{"formula": "β-calcium pentafluoroaluminate", "xc": "r2SCAN", "V/N [Å³/atom]": 12.8, "observed": "CaAlF5 (C2/c): volume = 13.09 Å³/atom (diffraction)"}
{"formula": "HgCd₂S₃", "sg": "Cc", "xc": "r2SCAN", "E_form [eV/atom]": -0.60}
{"formula": "(0001) Cs₄Au₇Sn₂ surface", "sg": "R3̄m", "xc": "RPBE", "remark": "relaxed again to a volume 11% larger than its try's", "H adsorption energy (RPBE) [eV]": 0.02}
{"formula": "Gd₈CoAl₇O₂₄", "sg": "P1̄", "xc": "HSE06", "E_form [eV/atom]": -3.28}
{"formula": "(110) pyrochlore Nd₂Tc₂O₇ surface", "xc": "r2SCAN", "remark": "4f levels left out", "VBM depth below vacuum [eV]": 3.86}
{"formula": "BaSm₂PtO₅", "sg": "P4/mbm", "xc": "HSE06", "remark": "4f levels left out", "theoretical VBM–CBM gap [eV]": 3.89}
{"formula": "ErCuSb₂", "sg": "P4/nmm", "xc": "r2SCAN+rVV10", "D_calc [g/cm3]": 8.96, "E_compound − E_competing phases [meV per atom]": 5, "D(EF) [per eV per atom]": 0.28}
{"formula": "bismuth arsenide (BiAs)", "sg": "R3m", "xc": "r2SCANh", "V/N [Å³/atom]": 28.7}
{"formula": "LaPrS₃", "sg": "Pnma", "xc": "r2SCAN", "remark": "4f levels left out", "theoretical VBM–CBM gap [eV]": 1.25}
{"formula": "CuZn2GaTe4", "sg": "I-42m", "xc": "HSEsol", "theoretical VBM–CBM gap [eV]": 1.74}
{"formula": "NiTeO3", "sg": "Pnma", "xc": "r2SCAN+U", "D_calc [g/cm3]": 6.63}
{"formula": "(110) half-Heusler MgPdSb surface", "sg": "F4̄3m", "xc": "RPA, on RPBE's structures", "RPA adsorption energy of H [eV]": 0.01, "RPA adsorption energy of CO [eV]": -0.58, "adsorption energy difference (H minus CO) in the random phase approximation [eV]": 0.59}
{"formula": "Nb3Ge2", "sg": "P4/mbm", "case": "(111) surface", "xc": "r2SCAN", "work function [eV]": 4.49}
{"formula": "(101̄0) Ni₂Ga₂Ge surface", "sg": "P3̄m1", "case": "no spin", "xc": "PBEsol", "surface energy [J/m^2]": 1.16}
{"formula": "Y₂TiN₃", "sg": "P3̄m1", "xc": "r2SCAN", "area fraction of {0001} facets in the Wulff shape [%]": 0.0}
{"formula": "YCuGe", "sg": "P63/mmc", "case": "(0001) surface", "xc": "r2SCAN", "work function [eV]": 2.12}
{"formula": "Ti₃Se₃S", "sg": "Cm", "xc": "r2SCAN+rVV10", "E_form [eV/atom]": -1.43}
{"formula": "(101̄1) BiPd₂Te₃ surface", "sg": "P3̄m1", "xc": "r2SCAN", "surface energy [J/m^2]": 0.42}
{"formula": "niobium iridium tetratelluride (NbIrTe₄)", "sg": "P2/m", "xc": "r2SCAN+rVV10", "E_form [eV/atom]": -0.28}
{"formula": "Fe₈Al₃", "sg": "C2/m", "xc": "r2SCAN", "D_calc [g/cm3]": 6.49, "E_compound − E_competing phases [meV per atom]": 33, "cohesive energy (E_coh) [eV/atom]": 4.54, "D(EF) [per eV per atom]": 0.49}
{"formula": "TlCa₂Pb₂Te₅", "sg": "I4/mmm", "xc": "r2SCAN", "incompressibility [GPa]": 39}
{"formula": "(121) AuZn₄ surface", "sg": "I4/m", "xc": "r2SCAN", "surface energy [J/m^2]": 0.58}
{"formula": "NaB₃", "sg": "P4/mbm", "case": "Mg_Na", "xc": "the study of a defect (r2SCAN, against HSE06's band edges)", "mid-gap defect formation energy in the most favourable chemical-potential limit [eV]": 0.91}
{"formula": "lanthanum silver oxysulfide (LaAgOS)", "sg": "P4/nmm", "xc": "r2SCAN", "E_form [eV/atom]": -2.23}